First-principles data

formula; space group; system; functional; computed band gap [eV]; experimental value
B1 PbTe; -; -; PBEsol; 0.65; band gap 0.32 eV (rock salt, 300 K, earlier experiment)
B6N5P; Cm; -2% biaxial strain in the (010) plane; GFN1-xTB (tight binding); 4.18; -